Sm3NbO4S3 (Pna21): theory against experiment

Volume: calculated: DFT-r2SCAN 16.73 Å³/atom | experiment: 16.56 Å³/atom (diffraction)